First-principles data

crystal; space group; system; theory; remark; result; experiment
AuPd; P6₃/mmc; -; vdW-DF; -; D(E) averaged from about 0.2 eV below to about 0.2 eV above EF 1.015 states/eV per atom; -
Pb5Hf4ZrO15; Cmm2; -; MACE-MPA-0 (machine-learned potential); -; cell volume per atom 14.7 Å³/atom; -
HfSiO4; Ima2; -0.5% uniaxial strain along [100]; HSE06@PBE; -; calculated lowest direct band-gap energy E_dir 6.085 eV; -
GeSn₂; I4̄m2; -; GFN1-xTB (tight binding); -; lowest zone-centre optic mode frequency (negative when imaginary) 24.21 cm-1; -
CoNiAl₂; P2₁; at 9 GPa; r²SCAN+rVV10; -; calculated band gap 0.00 eV; -
Sn₂GeSiO₈; Pm; +1.5% biaxial strain in the (001) plane, other dimensions held; DFT (PBE); -; "average distance from each atom to its closest neighbor 1.932 Å; shortest Si–neighbor distance in the first coordination shell 1.782 Å; distance from Si to its farthest first-shell neighbor 1.950 Å"; -
AgTaO₃; R3̄c; -; revTPSS; -; average electron effective mass 0.45 mₑ; -
MgSiO3; R3c; -; DFT (PBE); without LO-TO splitting; ω_max(Γ) 809 cm-1; MgSiO3 (R-3): highest zone-centre phonon = 802 cm⁻¹ (powder, 293 K, Raman spectroscopy)
Ba₂TiSnO₆; P4/mmm; -; DFT (PBEsol); doubtful; mh* (harmonic average over directions) 1.148 mₑ; -
Pt2GeSi; Pmc21; -1.5% uniaxial strain along [010]; PET-OMat-S (machine-learned potential); -; cell volume per atom 16.0 Å³/atom; -
ZrSSe; -; 2D sheet, +2% biaxial strain in its plane; DFT (PBE); without LO-TO splitting; ω_max(Γ) 299 cm-1; -
α-MoO₃; -; -1% uniaxial strain along [100]; rev-vdW-DF2; -; cell volume per atom 12.7 Å³/atom; unstrained MoO3 (Pnma): volume = 12.68 Å³/atom (diffraction)